Within GGA-PBEsol, B2 RhGa (Pm-3m, no. 221) is found to have a volume of 13.4 Å³/atom. In experiments on it, the volume is 13.55 Å³/atom (diffraction).